First-principles data

| Crystal | Space group | Case | Method | Remark | Calculated lowest direct bandgap [eV] | experiment |
|---|---|---|---|---|---|---|
| epsilon-InSe | P-6m2 | - | r2SCAN+SOC | - | 0.810 | band gap 1.31 eV (4 K, near-band-edge photoluminescence peak) |
| NaAgBaFeV2O8 | P3m1 | (0001)-plane biaxial strain: +2% | HSE06 hybrid DFT | doubtful: a missing or small moment may come from starting with too little spin, or none | 3.321 | - |